DFT results

formula, symmetry, case, functional, remark, result, experiment
Ba3ClInS4, I4/mcm, based on the r²SCAN-rVV10 crystal structure, hybrid DFT (HSE06), -, calculated band gap 3.87 eV, -
rhombohedral BiFeO3, R3c, -, r2SCANh, -, bulk modulus 107 GPa, "bulk modulus = 100 GPa (powder, synchrotron XRD in a diamond anvil cell at room temperature)"
smithsonite (ZnCO3), R-3c, -, PBE+D3, -, isotropic shear modulus 52.1 GPa; isotropic Young's modulus 137 GPa; isotropic Poisson's ratio 0.317; elastic constant C11 245 GPa; elastic constant C12 114 GPa; elastic constant C13 77.0 GPa, -
Cd2O12S3Tl2, P213, -, BEEF-vdW, -, formation energy -1.34 eV per atom, -
Cs2In2(Te4O10)(TeO3)2, P-1, -, HSE06+D3, -, calculated band gap 4.40 eV, -
B11Li6O22Rb5, C2, structure relaxed at the r²SCAN level, PBE0, -, calculated band gap 6.85 eV, -
C1b MnNiSb, -, -, revPBE+D3, D3 may have made this false, longitudinal speed of sound 5.00 km/s; transverse speed of sound 2.65 km/s; Debye temperature 346 K, "Debye temperature = 312 K (bulk, from wave vector dependent scattering, inelastic neutron scattering)"
wurtzite CdSe, -, -, r2SCAN+D3, -, lattice constant a 4.317 Å; lattice constant c 7.041 Å, "a = 4.3, c = 7.02 Å (hexagonal, single crystal)"
K2O5Si2, Cc, -, r2SCAN0, -, calculated band gap 7.29 eV, -
B1 NZr, -, -, RPBE, -, lattice constant a 4.619 Å, a = 4.577 Å (fcc)
Ru2Si2U, I4/mmm, -, vdW-DF2, -, net magnetic moment 0.46 μB per atom, -
ClCrO, Pmmn, -, r2SCAN+D4, -, isotropic shear modulus 33.7 GPa; isotropic Young's modulus 81.8 GPa; isotropic Poisson's ratio 0.212; elastic constant C11 192 GPa; elastic constant C12 34.8 GPa; elastic constant C13 14.1 GPa, -
Cr2O3, R-3c, -, vdW-DF3-opt2, -, elastic constant C33 338 GPa; elastic constant C44 148 GPa; elastic constant C66 87.0 GPa, "C33 = 362 GPa (single crystal), C44 = 159 GPa (eskolaite, 298 K)"
Cr3Si, Pm-3n, -, PBE+D3, -, bulk modulus 264 GPa, -
CeSn3, Pm-3m, -, revPBE, -, volume 26.9 Å³ per atom, volume = 26.14 Å³/atom (diffraction)
bixbyite O3Y2, -, -, HSEsol, -, lattice constant a 10.511 Å, "a = 10.604 Å (cubic, X-ray diffraction)"